Calculations on HfWTe8 [P422] with DFT (PBE) yield a V/N of 30.4 Å3/atom.
With r2SCAN+D3(BJ), we obtain for ordered InTe0.5Se0.5 [C2/m] a V/N of 29.9 Å3/atom.
Measurements on ZnCr2S4 (Fd-3m) find a volume of 17.78 Å³/atom (diffraction). Calculations on thiospinel ZnCr2S4 with DFT (PBE) yield a V/N of 18.0 Å3/atom.
When PdS2 (Pbca) is measured, the volume is 18.99 Å³/atom (diffraction). With DFT (PBE), we obtain for pyrite-type PdS2 [Pa-3] a V/N of 17.6 Å3/atom.
With DFT (PBEsol), we obtain for ZnSiN2 [R3m] a V/N of 10.5 Å3/atom.
With PET-OMat-S (machine-learned potential), we obtain for Hf2CoNi3Si4 [Cm] a V/N of 13.5 Å3/atom.
Calculations on ordered CdSe0.75S0.25 [P-43m] with WC yield a V/N of 27.0 Å3/atom.
Experimentally, IrSi (Pnma) has a volume of 13.99 Å³/atom (diffraction). Calculations on MnP-type IrSi with MACE-MPA-0 (machine-learned potential) yield a V/N of 14.4 Å3/atom.
As measured, Ag (Fm-3m) has a volume of 17.06 Å³/atom (diffraction). With PET-OMat-S (machine-learned potential), we obtain for Ag [R-3m] a V/N of 17.8 Å3/atom.
Calculations on Li4Ta3NbO12 [R3] with MACE-MPA-0 (machine-learned potential) yield a V/N of 10.9 Å3/atom.
Calculations on ordered Ga0.5Al0.5Sb [R3m] with DFT (PBE) yield a V/N of 30.1 Å3/atom.
Calculations on BiSbS3 [Cm] with PBE+D3(BJ) yield a V/N of 24.2 Å3/atom.
Calculations on Li3SbSe3 [R-3] with PET-OMat-S (machine-learned potential) yield a V/N of 23.4 Å3/atom.
With DFT-LDA, we obtain for ordered Zn0.75Cd0.25S [P-43m] a V/N of 19.9 Å3/atom.
Calculations on K2BiNbO6 [Fm-3m] with r2SCAN meta-GGA yield a V/N of 13.6 Å3/atom.
Calculations on ZnTiAs2S8 [C2] with r2SCAN+D3(BJ) yield a V/N of 22.3 Å3/atom.
Calculations on Zn2Cd2TeSe2S [P2] with DFT (PBEsol) yield a V/N of 25.7 Å3/atom.
With PBE+D3(BJ), we obtain for TaMoS2Te2 [Cm] a V/N of 21.4 Å3/atom.
Calculations on Pb2NiWO6 [Fm-3m] with PET-OMat-S (machine-learned potential) yield a V/N of 13.1 Å3/atom.
Calculations on ordered Hf0.5Zr0.5O2 [P-4m2] with DFT (PBE) yield a V/N of 11.4 Å3/atom.
Calculations on InGaZnO4 [R3m] with MACE-MPA-0 (machine-learned potential) yield a V/N of 12.2 Å3/atom.
As measured, TiO2 (P42/mnm) has a volume of 10.40 Å³/atom (diffraction). Calculations on TiO2 [I-42d] with rigid-ion Morse (force field) yield a V/N of 23.3 Å3/atom.
When ZnS (4-layer polytype, P63mc) is measured, the volume is 19.81 Å³/atom (diffraction). With PET-OMat-S (machine-learned potential), we obtain for rock-salt ZnS [Fm-3m] a V/N of 16.7 Å3/atom.
Experimentally, TaB2 (P6/mmm) has a volume of 8.81 Å³/atom (diffraction). With DFT (PBE), we obtain for AlB2-type TaB2 a V/N of 9.2 Å3/atom.
With rigid-ion Morse (force field), we obtain for Ba3ZrTiSnO9 [Amm2] a V/N of 13.9 Å3/atom.
With DFT (PBEsol), we obtain for Zn2CdF2Br4 [I4/mmm] a V/N of 24.4 Å3/atom.
With PET-OMat-S (machine-learned potential), we obtain for Pb6S5Se [C2/m] a V/N of 27.6 Å3/atom.
Experiment gives SiO2 (P3221) a volume of 12.55 Å³/atom (diffraction). Calculations on α-quartz SiO2 [P3221] with DFT (PBEsol) yield a V/N of 12.9 Å3/atom.
Calculations on ordered Cd0.5Hg0.5S [P3m1] with DFT (PBEsol) yield a V/N of 25.2 Å3/atom.
When Rb2NiF6 (Fm-3m) is measured, the volume is 16.83 Å³/atom (diffraction). With DFT (PBEsol), we obtain for Rb2NiF6 [Fm-3m] a V/N of 16.4 Å3/atom.
With MEAM (force field), we obtain for FeCoNi [Imm2] a V/N of 11.4 Å3/atom.
In experiments on AgLi (Pm-3m), the volume is 15.90 Å³/atom (diffraction). With PET-OMat-S (machine-learned potential), we obtain for CsCl-type AgLi a V/N of 16.1 Å3/atom.